In the lab, NbPb2ScO6 (alloy, Pm-3m) shows a band gap of 3.2 eV (optical absorption edge). Calculations on NbPb2ScO6 in Amm2, #38 with hybrid DFT (HSE06) yield a theoretical smallest valence-to-conduction band gap at the same k-point of 3.857 eV. With DFT (r2SCAN), we obtain for Al3NiPtMo in Amm2, #38 a distance from Mo to its farthest first-shell neighbor of 2.955 Å. With DFT (r2SCAN), we obtain for Cu2MnF4 in P4122 a net magnetic moment μ of 0.00 μB per atom. With DFT (PBEsol), we obtain for Sr2Na2CS in P-6, #174 a unit cell dimension a of 7.211 Å, a c-axis length of 8.595 Å, a ρ of 3.415 g cm⁻³, a mean nearest-neighbor separation of 2.780 Å, a min. S–1NN distance of 2.802 Å and a distance from S to its farthest first-shell neighbor of 3.116 Å. Calculations on Cd6S3SeTe2 in P3m1, #156 (+1.5% uniaxial strain along [11-20]) with DFT (PBEsol) yield a unit cell dimension a of 4.299 Å, a c-axis length of 21.07 Å, a ρ of 5.379 g cm⁻³, a mean nearest-neighbor separation of 2.609 Å, a min. Se–1NN distance of 2.624 Å and a distance from Se to its farthest first-shell neighbor of 2.645 Å. Measurements on unstrained KF (Fm-3m) find a volume of 19.11 Å³/atom (diffraction). With revPBE+D3(BJ), we obtain for carobbiite (potassium fluoride) (+1% uniaxial strain along [001]) a cell volume per atom of 19.4 Å³/atom. Calculations on a freestanding sheet of GeBi2Te4 (-0.8% uniaxial strain in its plane, at right angles to a shortest lattice vector) with GLLB-SC yield an electron band mass of 0.13 m_0. Calculations on TiPbLi2O4 in I-4m2, #119 with DFT (PBEsol) yield a cell volume per atom of 12.3 Å³/atom.